Q: What does DFT (LDA) give for GaAl₃P₃As in R3m (uniaxial strain ε = +1.2% along [0001])?
A: The mean transverse strain is -0.243 %.

Q: What does DFT-PBE give for ZrSiS in P4/nmm?
A: The volume is 17.1 Å³/atom.
When it is measured, the volume is 16.86 Å³/atom (diffraction).

Q: What does DFT-HSE06 give for H₂NiSO₅ in C2/c (uniaxial strain ε = +2% along [001])?
A: The net moment is 0.22 μB/atom.

Task: estimate the DFT-PBEsol result for Al₆N₅As in Pm.
Answer: density of states within about 0.4 eV of the Fermi level 0.067 states/eV per atom

Q: What does DFT-PBE give for Ba₂PbTi₃O₉ in P4/mmm?
A: The energy of formation is -2.79 eV/atom.

Q: What does DFT-PBE give for Ba2BiSbS6 in C2/m?
A: The volume is 27.7 Å³/atom.

Q: What does rev-vdW-DF2 give for In₂TeSe in P4/mmm (remark: doubtful: the k-mesh, or the interpolation on it, may be too coarse)?
A: The density of states within about 0.2 eV of the Fermi level is 0.506 states/eV per atom and the mean Fermi velocity is 6.760 10⁵ m/s.

Task: estimate the DFT-PBE result for SnSi₅ in P3m1.
Answer: volume 22.7 Å³/atom

Q: What does DFT-PBE give for orthorhombic barium titanate (-2.4% equibiaxial strain in (100)) (remark: without LO-TO splitting)?
A: The top optical phonon is 522 cm-1.
Experiment gives unstrained BaTiO3 (Amm2) a highest zone-centre phonon of 532 cm⁻¹ (Raman scattering).

Q: What does DFT (LDA) give for NaCaBr₃ in Pm-3m?
A: The mean electron mass is 0.40 m_e.

Q: What does DFT-PBEsol give for BaFCl in P4/nmm (-1% biaxial strain in the (100) plane) (remark: without LO-TO splitting)?
A: The top optical phonon is 287 cm-1.

Q: What does DFT-HSE06 give for a nanosheet of GeSc₂Te₄ (+1.6% uniaxial strain along the shortest lattice vector)?
A: The calculated smallest direct gap is 1.652 eV.

Q: What does DFT-PBE give for a nanosheet of TiSnS₄?
A: The ionization energy is 6.42 eV.

Q: What does HSE06@PBE give for Zr₃Si₃N₈ in R3?
A: The calculated band gap is 3.86 eV.

Q: What does MS2 give for Hf₃P₄ in I-43d (remark: doubtful: it includes the strain energy of another functional's geometry)?
A: The energy of formation is -1.02 eV/atom.

Q: What does PBE+U give for calcium metaantimonate (CaSb₂O₆) in Fm-3m?
A: The volume is 13.6 Å³/atom.
Measurements on CaSb2O6 (P-31m) find a volume of 13.27 Å³/atom (294 K, diffraction).

Task: estimate the RPBE result for ZrVN₂ in P-3m1 (remark: doubtful).
Answer: lowest optical phonon at the zone centre (negative if imaginary) 145.3 cm⁻¹

Task: estimate the mBJ result for CdSnSiGeO7 in P1 (+2.4% uniaxial strain along [010]).
Answer: mean electron mass 0.40 m_e

Q: What does HSE06@PBE give for beta-silicon nitride (P63/m before relaxation)?
A: The calculated band gap is 5.78 eV.
In the lab, Si3N4 (amorphous) shows a band gap of 5.0 eV (298 K).

Task: estimate the CHGNet 0.3.0 (machine-learned potential) result for MnAu₂ in I4/mmm (in the BeAu₂ lattice) (remark: doubtful: it relaxed to a cell whose proportions differ from the given one's by over 8%; without LO-TO splitting).
Answer: top optical phonon 247 cm-1

Q: What does DFT-PBE give for MnFePd₆ in P4/mmm (in the MnFeNi₆ lattice)?
A: The density of states within about 0.2 eV of the Fermi level is 0.683 states/eV per atom, the spin polarisation near the Fermi level is -8.29 % and the largest spin moment on one atom is 3.403 μB.

Q: What does DFT-r2SCAN give for iron trigallide (FeGa₃) in P4₂/mnm (+2.4% (001) biaxial strain, out-of-plane dimension fixed)?
A: The mean distance to the nearest neighbour is 2.395 Å, the shortest distance from Fe to its first shell of neighbours is 2.387 Å and the longest distance from Fe to its first shell of neighbours is 2.829 Å.

Q: What does DFT-PBEsol give for tungsten digermanide (WGe₂) in I4/mmm (under an applied pressure of 3 GPa)?
A: The volume is 14.7 Å³/atom.

Task: estimate the DFT-PBE result for B2 TiAu in Pm-3m.
Answer: density 11.73 g/cm³, mean distance to the nearest neighbour 2.824 Å, lattice constant a 3.261 Å and mean distance from the Au site to its 8 nearest neighbours 2.824 Å
Experiment gives TiAu (Pm-3m) a = 3.254 Å (diffraction).

Q: What does DFT-PBE give for Fe3Si in Fm-3m?
A: The density of states within about 0.2 eV of the Fermi level is 0.747 states/eV per atom, the mean Fermi velocity is 2.603 10⁵ m/s, the spin polarisation near the Fermi level is -12.36 % and the largest spin moment on one atom is 2.510 μB.
Experimentally, it has an ordered moment of 1.2 μB (for Fe).

Q: What does DFT-PBE give for cubic strontium hafnate (under an applied pressure of 5 GPa)?
A: The lattice constant a is 4.110 Å, the density is 7.514 g/cm³ and the mean distance to the nearest neighbour is 2.225 Å.
In the lab, SrHfO3 (orthorhombic perovskite, Pnma) at ambient pressure shows a density of 7.6 g/cm³. In the lab, SrHfO3 (perovskite, Pm-3m) at ambient pressure shows a = 4.08 Å (cubic perovskite cell).

Task: estimate the rVV10 result for GeInSbTe₄ in R3m (in the GeBiSbTe₄ lattice).
Answer: mean distance to the nearest neighbour 3.026 Å and mean distance from the In site to its 6 nearest neighbours 3.150 Å

Task: estimate the DFT-PBEsol result for α-germanium telluride (uniaxial strain ε = +1.2% along [0001]).
Answer: lattice constant a 4.152 Å, lattice constant c 10.61 Å, density 6.297 g/cm³, mean distance to the nearest neighbour 2.825 Å, shortest distance from Ge to its first shell of neighbours 2.825 Å and longest distance from Ge to its first shell of neighbours 3.149 Å
When unstrained GeTe (R3m) is measured, the density is 6.2 g/cm³ (approximate). When unstrained GeTe (rhombohedral distorted rocksalt, R3m) is measured, a = 4.165, c = 10.67 Å (309 K, hexagonal setting, neutron powder diffraction).

Q: What does PBE0 give for antimony telluride (Sb₂Te₃) in R-3m (under an applied pressure of 2 GPa)?
A: The calculated smallest direct gap is 0.331 eV.

Task: estimate the r2SCAN+rVV10 result for SbNiTe3 in C2/m (at 4.5 GPa).
Answer: volume 25.2 Å³/atom

Task: estimate the DFT (LDA) result for BaSrZr2O6 in Amm2.
Answer: calculated band gap 3.11 eV

Task: estimate the SevenNet-0 (machine-learned potential) result for BiSeCl in Pnma (at 1.5 GPa).
Answer: volume 30.4 Å³/atom